| formula | space group | case | functional | result | expt. |
|---|---|---|---|---|---|
| Hf3Fe2Cu | P4/mmm | - | PBEsol | calculated energy band gap 0.00 eV | - |
| IrTeBr | Pmmn | - | LDA (VWN) | average DOS within approximately ±0.2 eV of the Fermi level 0.194 states/eV per atom | - |
| tantalum carbide (TaC2) | P6/mmm | - | LDA | volume 8.7 Å³ per atom | - |
| C14H12N2O4 | P-1 | - | rVV10 | volume 9.2 Å³ per atom | volume 9.71 Å³/atom (173 K, diffraction) |
| Mn4SSe2Te | Pmm2 | under an applied pressure of 2 GPa | r2SCAN | unit cell dimension a 4.177 Å; cell parameter along the b axis 8.417 Å; lattice parameter c 5.818 Å; ρ 4.363 g cm⁻³; mean NN distance 2.502 Å; mean bond length between the Mn site and its 4 nearest neighbours 2.557 Å | - |
| Ta3W | Immm | - | HSE06 | polycrystalline shear wave velocity 2.306 km s⁻¹; Debye temperature ΘD from the average sound velocity 296.4 K | - |
| Fe2Pt3Pd7 intermetallic | C2/m | - | LDA | magnetic moment 0.74 Bohr magnetons per atom | - |
| RbLiH2Br2Cl2 | C2 | C2-ordered, unlike-pair fraction 44% | r2SCAN | volume 25.5 Å³ per atom | - |